Calculated properties

In the lab, unstrained MgWO4 (P2/c) shows a band gap of 4.95 eV (77 K, excitation threshold of thermally stimulated luminescence). According to HSE06 hybrid DFT, monoclinic magnesium tungstate (-2% biaxial strain in the (001) plane) has a calculated direct gap Eg,dir of 5.083 eV, an E_strain of 7.658 meV per atom and a mean in-plane stress σ∥ (positive = tensile) of -5.802 GPa.
At the HSE06 hybrid DFT level, BeZn3Te4 in P-43m shows a calculated direct gap Eg,dir of 2.729 eV.
According to HSE06+D3(BJ), ZnSiN2 (zinc silicon nitride) in R3m (at 15 GPa) has a calculated direct gap Eg,dir of 2.467 eV.
At the GLLB-SC level, the calcium mercury fluoride Ca2HgF6 in Immm (+1.2% biaxial strain in the (001) plane) shows a calculated direct gap Eg,dir of 6.032 eV.